DFT results

Sr2Ni4GeP3 (Amm2) by PBEsol+DMFT → computed band gap 0.00 eV
InGaAl2N4 (C2/m) by HSE06 → computed band gap 3.43 eV
tetragonal InBi (P4/nmm), ε_biax = +2.4% in the (110) plane, all other strains zero by HSE12 → computed band gap 0.00 eV
tetragonal AgAuCdSiS4 (I-4) by GW (G0W0 from HSE06) → computed band gap 1.87 eV
rhombohedral B5AlN4P2 (R3) by HSE06 → computed band gap 3.30 eV
tetragonal Pb2ZnReO6 (I4/m) by PBEsol → computed band gap 0.00 eV
cubic CoV (Pm-3m), uniaxially strained by +0.5% along [110] by PBEsol+SOC → computed band gap 0.00 eV
tetragonal V5S4 (I4/m), uniaxially strained by +0.5% along [001] by MS-B86bl → computed band gap 0.00 eV
BiMoN3 (Ama2) by PBEsol → computed band gap 0.54 eV
Ag2SnSbS4 (P2/m) by AM05 → computed band gap 0.00 eV
Pb3CdSnTe5 (R3m), -0.8% biaxial strain in the (0001) plane by HSE06 → computed band gap 0.65 eV
Co3Ni3Pt2 (Pmmm) by HSE12s → computed band gap 0.00 eV
Au4ZrS4 (I-42m) by PBEsol → computed band gap 0.00 eV
cubic Cs2RbCrF6 (Fm-3m) by PBEsol → computed band gap 2.35 eV
monoclinic Ta2MnSe4 (C2/m), magnetic ordering: 120° spiral by HSE06 → computed band gap 0.00 eV
Ti2Tl3 (Fdd2), +1.2% shear strain between [001] and [010] by r2SCAN → computed band gap 0.00 eV
Sc4S3 (Cmmm), +1.12% shear strain between [010] and [100] by r2SCAN → computed band gap 0.00 eV
Hf2FePtSb2 (I-42d), +2.4% biaxial strain in the (001) plane by ωB97X → computed band gap 5.27 eV
monoclinic Ba2GaSe4 (P2_1/c) by HSE06 → computed band gap 1.94 eV [expt.: band gap = 1.63 eV (UV/vis/NIR diffuse reflectance)]
YCoIn5 (P4/mmm), +0.8% uniaxial strain along [001] by PBEsol → computed band gap 0.00 eV
trigonal Nb2Ru7Co (P3m1) by HSEsol → computed band gap 0.00 eV
tetragonal ordered Zn0.5Cd0.5Te (P-4m2) by HSE06 → computed band gap 1.76 eV
triclinic Pb2Cd2SnSe5 (P-1), P-1-ordered, unlike-pair fraction 50% by HSE06 → computed band gap 0.80 eV
hexagonal LiGeP (P6_3mc) by HSE06 → computed band gap 0.76 eV
tetragonal Ni9GeSb2 (P4/mmm), uniaxially strained by -3% along [001] by HSE06 → computed band gap 0.00 eV
tetragonal NaAlSe2 (I-42d) by DD-PBE0 → computed band gap 4.25 eV
tetragonal CaWSe4 (I4_1/a) by GW (G0W0 from r2SCAN) → computed band gap 1.33 eV
monoclinic ZrTeSe4 (C2/m), +1.5% (100) biaxial strain by LDA → computed band gap 0.54 eV
PdCuSn4 (P4/mmm), on the lattice of PdAgSn4 by r2SCAN → computed band gap 0.00 eV
trigonal RuCoPbO6 (P-31c) by PBEsol → computed band gap 0.00 eV
triclinic C6H16O14 (P-1), -1.5% (001) biaxial strain by HSE06+D3(BJ) → computed band gap 6.75 eV
monoclinic C10H16N2O3Te4 (C2/c) by DD-r2SCANH → computed band gap 3.38 eV